DFT results

| Compound | Symmetry | System | Theory | Remark | Result | expt. |
|---|---|---|---|---|---|---|
| ordered ZnAl<sub>1.5</sub>In<sub>0.5</sub>O<sub>4</sub> | #166 | - | SevenNet-0 (machine-learned potential) | - | incompressibility 168 GPa | - |
| ordered LiGaSe<sub>1.5</sub>Te<sub>0.5</sub> | #5 | (010) in-plane biaxial strain of +1% | r2SCAN | without LO-TO splitting | top zone-centre optical mode 333 cm⁻¹ | - |
| NbAg<sub>3</sub>S<sub>2</sub>TeSe | #8 | (001) in-plane biaxial strain of -1% | HISS | - | computed E<sub>gap</sub> 2.3 eV | - |
| Ca<sub>3</sub>N<sub>2</sub> (calcium nitride) | #164 | (10-10) in-plane biaxial strain of +2.4% | TPSSh | - | computed lowest direct band-gap energy E<sub>dir</sub> 2.365 eV; strain energy per atom 2.707 meV atom⁻¹; average in-plane normal stress (+ tensile, − compressive) 1.203 GPa | unstrained Ca3N2 (α, anti-bixbyite, Ia-3): band gap 1.55 eV |
| CaTiF6 | Fm-3m | - | TM | - | formation energy per atom -3.7 eV per atom | - |
| barium gallium silicide (Ba<sub>4</sub>Ga<sub>3</sub>Si<sub>5</sub>) | #156 | - | PET-OMat-S (machine-learned potential) | - | Voigt–Reuss–Hill shear modulus 34.13 GPa; aggregate Young's modulus Y (VRH) 81.76 GPa; highest Γ-point phonon frequency of the simulation cell 368.4 cm⁻¹; ΔE<sub>mix</sub> vs. P-3m1 BaSi<sub>2</sub> and P-3m1 BaGa<sub>2</sub> -35.24 meV atom⁻¹; Poisson's ratio (Hill) 0.198; polycrystalline longitudinal sound velocity 4.412 km/s | - |
| intermetallic Ir<sub>2</sub>PtCuAl<sub>4</sub> | #21 | - | MACE-MPA-0 (machine-learned potential) | - | Voigt–Reuss–Hill shear modulus 82.62 GPa; aggregate Young's modulus Y (VRH) 216.6 GPa; Poisson's ratio (Hill) 0.311; polycrystalline longitudinal sound velocity 5.196 km/s; isotropic aggregate V<sub>S</sub> 2.722 km/s; θ<sub>D</sub>^el 376.3 K | - |
| strontium vanadium fluoride (SrVF<sub>6</sub>) | #166 | (11-20) in-plane biaxial strain of -1% | HSE06 | - | net magnetic moment μ 0.1 Bohr magnetons per atom | - |
| intermetallic Au<sub>2</sub>Al | #225 | - | r2SCAN | - | atomic volume 18 A^3/atom | - |
| ZnBeGe<sub>2</sub>As<sub>4</sub> | #82 | uniaxial strain ε = -1% along [110] | HSE06 | - | atomic volume 21 A^3/atom | - |
| gamma-CsPbI3 | Pnma | +1% biaxial strain in the (001) plane | MACE-MPA-0 (machine-learned potential) | - | atomic volume 49 A^3/atom | unstrained CsPbI3 (Pnma): volume 47.46 Å³/atom (295 K, diffraction) |
| beryllium zinc telluride (BeZnTe<sub>2</sub>) | #115 | uniaxial strain ε = +0.8% along [110] | TASK | - | computed E<sub>gap</sub> 2.7 eV | - |
| Cd<sub>2</sub>OS | #156 | pressurized to 1.5 GPa | optPBE-vdW | without LO-TO splitting | top zone-centre optical mode 403 cm⁻¹ | - |
| intermetallic TiMo<sub>4</sub>Al<sub>3</sub> | #139 | - | HSE06 | without LO-TO splitting | top zone-centre optical mode 382 cm⁻¹ | - |
| Al<sub>4</sub>NP<sub>2</sub>Sb | #156 | - | MS-PBEl | - | near-Fermi-level density of states (DOS, window half-width ≈ 0.2 eV) 0.085 states/eV per atom | - |
| ordered LiI<sub>0.25</sub>Cl<sub>0.25</sub>Br<sub>0.5</sub> | #82 | - | HISS | - | atomic volume 25 A^3/atom | - |
| intermetallic BaGa<sub>2</sub> | #227 | - | r2SCAN | - | mass density 6.154 g/cc; mean distance to the closest neighbouring atom 3.149 Å; unit-cell parameter a 8.422 Å; average distance from the Ga site to its 6 nearest neighbors 2.978 Å | - |
| HgNaSbO<sub>4</sub> | #82 | - | evGW0@r2SCAN | - | computed lowest direct band-gap energy E<sub>dir</sub> 3.179 eV | - |
| intermetallic Pt<sub>4</sub>Pb | #87 | - | RPA@r2SCAN | - | formation energy per atom 0.0 eV per atom | - |
| silver scandium fluoride (Ag<sub>5</sub>ScF<sub>8</sub>) | #12 | - | PBEsol | doubtful | average high-frequency dielectric constant 3.565; static refractive index n(0) averaged over directions 1.888 | - |
| intermetallic Mg<sub>3</sub>Ir<sub>2</sub>Cu | #65 | - | PET-OMat-S (machine-learned potential) | - | lowest q = 0 optical phonon frequency ν<sub>opt</sub> (minus sign if imaginary) 61.41 cm⁻¹ | - |
| intermetallic PdV | #221 | - | RPA@PBEsol | doubtful: it includes the strain energy of another functional's geometry | formation energy per atom -0.1 eV per atom | - |
| lead hafnium tin oxide (Pb<sub>2</sub>HfSnO<sub>6</sub>) | #44 | with the lattice vectors of Pb<sub>2</sub>HfTiO<sub>6</sub> | PBEsol | - | lowest q = 0 optical phonon frequency ν<sub>opt</sub> (minus sign if imaginary) -68.59 cm⁻¹; average high-frequency dielectric constant 5.958; static refractive index n(0) averaged over directions 2.441 | - |
| ordered In<sub>0.5</sub>Ga<sub>0.5</sub>S | #15 | - | TASK | - | computed E<sub>gap</sub> 1.1 eV | - |